Ge$_{2}$N$_{2}$O (010) (Cmc2$_{1}$), 8.7 Å thick layer by HSE06@PBE => ionization energy 7.45 eV
HfSSe (P3m1), 2D slab, thickness of 3 layers by LDA (remark: doubtful) => E$_{vac}$ − E$_{CBM}$ 5.62 eV
BiNa$_{3}$O$_{4}$ (I-42m) by MACE-MPA-0 (machine-learned potential) => volume per atom 17.8 A^3/atom [experiment: BiNa3O4 (P2/c): volume = 13.08 Å³/atom (diffraction)]
AgInBi (Imm2), (010) surface, 6.3 Å film by PBEsol => DOS within ~0.2 eV of E$_{F}$ 0.521 states/eV per atom